First-principles data

orthorhombic Ni2InSb (space group Pmma, no. 51), -1% uniaxial strain along [001] by DFT-PBE → maximum first-shell Ni–neighbour separation r_max 2.647 Å, ⟨ε⊥⟩ 0.346 %
cubic WO3, +1.5% biaxial strain in the (110) plane by rVV10 (remark: doubtful) → directional harmonic mean hole mass ⟨1/mh*⟩⁻¹ 1.782 mₑ
ZrNBr, sheet, -2% biaxial strain in its plane by DFT (LDA) → calculated minimum direct band gap 2.155 eV
tetragonal Li3PS4 (space group I-42m, no. 121), -0.75% biaxial strain in the (110) plane by MACE-MPA-0 (machine-learned potential) → E(ε) − E(0) 0.324 meV per atom, average in-plane stress (tensile positive) -0.353 GPa
NaTl-type LiAl by PBEsol+SOC → calculated band gap Eg 0.0 eV; vs experimental value: band gap = 0 eV (NaTl type, metallic, no gap)
Ge2Ga2Te5 (space group P-3m1), -2% biaxial strain in the (0001) plane by rev-vdW-DF2 → ε⊥ (normal to the (0001) plane) 1.982 %
4H-SiC (space group P6_3mc, no. 186), -3.6% biaxial strain in the (0001) plane by GW (G₀W₀@PBE) → calculated minimum direct band gap 4.151 eV; vs experimental value: unstrained SiC (3C, F-43m): smallest direct gap = 6.0 eV (298 K)
tetragonal Mg2CuZnO4 (space group P4mm, no. 99) by SevenNet-l3i5 (machine-learned potential) → cell volume per atom 10 Å³ per atom
Zr2InC MAX phase (space group P63/mmc), +3% biaxial strain in the (0001) plane, other dimensions held by MACE-MPA-0 (machine-learned potential) → E(ε) − E(0) 29.02 meV per atom, average in-plane stress (tensile positive) 7.739 GPa
trigonal Pt2CuAl2 (space group P3m1, no. 156) by MACE-MPA-0 (machine-learned potential) → G_VRH 42.55 GPa, Hill-averaged Young's modulus 116.3 GPa, second-order elastic constant C11 200.6 GPa, second-order elastic constant C12 117.8 GPa, second-order elastic constant C13 104.6 GPa, second-order elastic constant C33 261.1 GPa
tetragonal Ta2NbMo2C5 (space group I4/mmm, no. 139) by DFT-PBE → unit-cell parameter a 3.133 Å, cell length c 22.27 Å, D_calc 10.74 g/cm3, average nearest-neighbor distance 2.204 Å, minimum first-shell distance around Mo 2.215 Å, maximum first-shell Mo–neighbour separation r_max 2.242 Å
BaYMn2O5 (space group P4/mmm), +1.2% uniaxial strain along [001] by DFT-PBEsol (remark: not the ground state) → ⟨ε⊥⟩ -0.123 %
trigonal W4S3Se5 (space group P3m1, no. 156), P3m1 order with 10% unlike pairs by DFT (LDA) (remark: doubtful: it includes the strain energy of another functional's geometry) → E_rel (reference: P3m1 ordering, 30% unlike pairs) 3.565 meV per atom
vacancy-ordered double perovskite Cs2PtCl6 by DFT-PBEsol → cell volume per atom 29 Å³ per atom; vs experimental value: volume = 29.35 Å³/atom (diffraction)
trigonal Ti3Nb3Al2C4 (space group P-3m1, no. 164) by rSCAN → cell volume per atom 13 Å³ per atom
monoclinic Ga5AlP6 (space group Cm, no. 8), +4.5% biaxial strain in the (001) plane, other dimensions held by DFT-PBEsol → calculated band gap Eg 1.0 eV
tetragonal InGaBi2 (space group P-4m2, no. 115) by PET-OMat-S (machine-learned potential) → cell volume per atom 37 Å³ per atom
trigonal Cu2CdSiO4 (space group P-3m1, no. 164) by rVV10 (remark: doubtful: it includes the strain energy of another functional's geometry) → formation energy per atom -1.0 eV per atom
zinc-blende CdTe by GLLB-SC → calculated band gap Eg 1.4 eV; vs experimental value: band gap = 1.56 eV (bulk)
monoclinic Pb2Ti4O9F2 (space group C2/m, no. 12), +3.38% shear strain between [010] and [100] by PET-OMAD-S (machine-learned potential) → E(ε) − E(0) 2.348 meV per atom, shearing stress 1.810 GPa
rhombohedral Sc2O3 (space group R3m, no. 160) by DFT-PBE (remark: doubtful: it includes the strain energy of another functional's geometry) → ΔE (vs. Pna21 phase) 52.44 meV per atom
Pb2STe (space group R-3m) by DFT-PBE → cell volume per atom 31 Å³ per atom
monoclinic Sn6PbSi3 (space group Cm, no. 8) by DFT-PBEsol → formation energy per atom 0.1 eV per atom
PdTe2 (space group Pa-3) by DFT (r2SCAN) → lowest zone-centre optic mode frequency (negative when imaginary) 62.02 cm-1
orthorhombic CsTiOSe (space group Pmm2, no. 25) by DFT (LDA) → formation energy per atom -1.7 eV per atom
orthorhombic InAlAsSb (space group Pmm2, no. 25) by MACE-MPA-0+D3(BJ) (machine-learned potential) (remark: without LO-TO splitting) → maximum zone-center phonon frequency (no LO-TO splitting) 316 cm-1
monoclinic W3MoS4Te4 (space group Pm, no. 6), +3% uniaxial strain along [010] by r²SCAN+D3(BJ) → maximum first-shell Te–neighbour separation r_max 2.769 Å, ⟨ε⊥⟩ -1.029 %
orthorhombic VNb2TaO8 (space group Cmmm, no. 65) by hybrid DFT (HSE06) → calculated band gap Eg 0.0 eV
Heusler MnFe2Si, +2% uniaxial strain along [111], other dimensions held by DFT (LDA) → net spin moment 0.8 Bohr magnetons per atom; vs experimental value: unstrained MnFe2Si (Fm-3m): saturation moment per atom = 0.575 μB (saturation magnetization)
orthorhombic NbNiB2 (space group Pnma, no. 62) by DFT-PBE → formation energy per atom -0.6 eV per atom
NbS2, sheet, +6% biaxial strain in its plane by DFT-PBEsol → lowest zone-centre optic mode frequency (negative when imaginary) 174.9 cm-1
trigonal Tl4Au6S5 (space group P31m, no. 157) by PET-OMat-S (machine-learned potential) → second-order elastic constant C44 0.97 GPa, Voigt-Reuss-Hill Poisson ratio ν_VRH 0.399, longitudinal sound velocity vl (polycrystalline) 1.166 km/s, S-wave velocity of the polycrystalline material 0.478 km/s, elastic Debye temperature θD 52.22 K